Calculated properties

| compound | space group | system | theory | remark | highest-frequency Γ mode without LO–TO splitting [cm^-1] | experimental value |
|---|---|---|---|---|---|---|
| SnPdS | #29 | - | PBEsol | without LO-TO splitting | 313 | - |
| Al₂Co₃Nb | #123 | - | SevenNet-0 (machine-learned potential) | without LO-TO splitting | 346 | - |
| Cl | Cmce | - | PET-OMat-S+D3(BJ) (machine-learned potential) | without LO-TO splitting | 475 | highest zone-centre phonon 540 cm⁻¹ (15 K, Raman spectroscopy) |
| Mo₄W₄Nb₃Ta₃ | #38 | Amm2 chemical order, 67% hetero-pairs | PET-OMat-S (machine-learned potential) | without LO-TO splitting | 249 | - |
| K₂S₅ | #12 | - | PBEsol | without LO-TO splitting | 485 | - |
| Pt₃Mg₂Si | #166 | - | PET-OMat-S (machine-learned potential) | without LO-TO splitting | 364 | - |
| Mo2Hf2C3 | R3m | - | MACE-MPA-0 (machine-learned potential) | without LO-TO splitting | 584 | - |
| SnInCu₂ | #26 | - | PBEsol | without LO-TO splitting | 205 | - |
| Ga₂Co₄VMg | #123 | - | MACE-MPA-0 (machine-learned potential) | without LO-TO splitting | 333 | - |
| Sc2Zn5Pb | Amm2 | - | MACE-MPA-0 (machine-learned potential) | doubtful: it relaxed to a cell whose proportions differ from the given one's by over 8%; without LO-TO splitting | 203 | - |
| WZr₂Ge₂ | #127 | - | HSE12s | without LO-TO splitting | 306 | - |
| MgGaInSe₄ | #160 | - | SevenNet-l3i5 (machine-learned potential) | without LO-TO splitting | 319 | - |
| PtIr₇ | #42 | - | PET-OMat-S (machine-learned potential) | without LO-TO splitting | 189 | - |
| WAu3Ni | C2/c | - | EAM (force field) | without LO-TO splitting | 157 | - |
| Ni₃Nb | #166 | - | SevenNet-0 (machine-learned potential) | without LO-TO splitting | 253 | - |
| PtPd15 | P-6m2 | - | SevenNet-l3i5 (machine-learned potential) | without LO-TO splitting | 192 | - |